Crystal; Space group; System; Functional; Remark; Result; measured
CdF₆Si; Fm3̄m; at 16 GPa; r2SCAN meta-GGA; -; theoretical min. direct gap 7.247 eV; -
Pb₂SnBr₆ (lead tin bromide); R3̄m; at 1 GPa; DFT-LDA; -; volume 30.8 Å³ per atom; -
Cd₃Se₅TeZn₃; P3m1; -; PET-MAD-S 1.6 (machine-learned potential); -; "elastic stiffness constant C44 16.66 GPa; ν_VRH 0.326; v_L (polycrystal) 3.763 km s⁻¹; transverse wave speed c_T in a polycrystalline solid 1.912 km s⁻¹; Debye characteristic temperature from elastic data 213.5 K"; -
Ag₂Cu intermetallic; P6₃/mmc; -; DFT (PBEsol); -; volume 15.0 Å³ per atom; -
BiFO₂Pb; P2₁/m; +1.5% uniaxial strain along [001]; HSE06+BSE; -; n_BSE(589 nm) 2.419; -
K₂SrIn intermetallic; P4/mmm; -; PBEsol+D3(BJ)+SOC; doubtful; avg. Fermi velocity v_F 2.629 10⁵ m/s; -
hcp Ag; P63/mmc; -; DFT-LDA; -; volume 16.1 Å³ per atom; volume = 17.81 Å³/atom (diffraction)
S₂Se₄Zr₃; P3̄m1; -; rVV10; -; lowest optical phonon frequency at Γ (imaginary shown as negative) 21.58 cm⁻¹; -
Sn9Si; R3m; +3% biaxial strain in the (0001) plane; DFT (PBEsol); -; "mean density of states in a window of roughly ±0.2 eV centred on E_F 0.104 states/eV per atom; strain-induced change in total energy 16.25 meV/atom; average in-plane normal stress (+ tensile, − compressive) 2.436 GPa"; -
Pd₂AgSn intermetallic; Fm3̄m; -; r²SCAN+rVV10; -; E_f -0.41 eV/atom; -
Tl3VSe2S2; Fmm2; -; DFT (PBEsol); -; E_f -0.54 eV/atom; -
LaCu2AsP; I4mm; -; DFT-LDA; -; volume 16.8 Å³ per atom; -
HfTi3Se8; P1; -; SevenNet-0+D3(BJ) (machine-learned potential); doubtful: it relaxed to a cell whose proportions differ from the given one's by over 8%; E_f -1.08 eV/atom; -
Ti₂Cd intermetallic; I4/mmm; -; PET-OMat-S (machine-learned potential); -; E_f -0.09 eV/atom; -
CdWS₄ (cadmium tungsten sulfide); I4₁/a; -; DFT (PBEsol); doubtful: it relaxed to a cell whose proportions differ from the given one's by over 8%; E_f -0.37 eV/atom; -
Ag₂FeVS₄ (silver iron vanadium sulfide); Amm2; -; DFT (PBEsol); not the ground state; E_f -0.34 eV/atom; -
Mg₃Cd₂HgTe₆ (magnesium cadmium mercury telluride); P3m1; -; HSE06 hybrid DFT; -; volume 34.5 Å³ per atom; -
CaMg₆In₂ intermetallic; P4/mmm; -; PET-OMat-S (machine-learned potential); without LO-TO splitting; highest Γ-point phonon frequency 237 cm⁻¹; -
Y₃PdHg₂ intermetallic; P3̄m1; -; r2SCAN meta-GGA; without LO-TO splitting; highest Γ-point phonon frequency 153 cm⁻¹; -
NbSe₇TeW₃; P3m1; -; r²SCAN+D3(BJ); -; lowest optical phonon frequency at Γ (imaginary shown as negative) 15.05 cm⁻¹; -
ZrV4W; F-43m; at 6 GPa; DFT-LDA; -; volume 14.1 Å³ per atom; -
YAu₂Ga₂ intermetallic; I4/mmm; -; optB88-vdW; -; E_f -0.56 eV/atom; -
4H-Ge; P63/mmc; -1.6% uniaxial strain along [11-20]; r²SCAN+D3(BJ); -; volume 22.3 Å³ per atom; unstrained Ge (Fd-3m): volume = 22.64 Å³/atom (298 K, diffraction)
chromium trifluoride; R3̄c; -; DFT (PBEsol); -; volume 11.6 Å³ per atom; -
chalcopyrite BCuS₂; -; +3% biaxial strain in the (110) plane; PET-OMat-S (machine-learned potential); -; "strain-induced change in total energy 18.01 meV/atom; average in-plane normal stress (+ tensile, − compressive) 6.532 GPa"; -
Cd₃SSe₃Sn; R3m; -; rev-vdW-DF2; -; volume 24.0 Å³ per atom; -
PbFCl-type FISr; -; -; DFT-LDA; -; theoretical min. direct gap 4.114 eV; -
diiron arsenide; P4/nmm; -; PBEsol+DMFT; -; "largest paramagnetic-state d-shell local moment at long times 2.365 μB; largest instantaneous d-electron local moment 2.647 μB"; -
MgCdHg2S4; I-42m; -; HSE06 hybrid DFT; -; theoretical min. direct gap 1.694 eV; -
ZrCu₂Hg intermetallic; Fm3̄m; on the lattice of ZrCu2Zn; PBEsol+SOC; without LO-TO splitting; highest Γ-point phonon frequency 238 cm⁻¹; -
Ti₅Rh intermetallic; P4/mmm; -; r2SCAN meta-GGA; -; volume 16.3 Å³ per atom; -
Gd2Si2O7; C2/m; +1.5% biaxial strain in the (100) plane, other dimensions held; rigid-ion Morse (force field); -; "strain-induced change in total energy 4.864 meV/atom; average in-plane normal stress (+ tensile, − compressive) 3.683 GPa"; -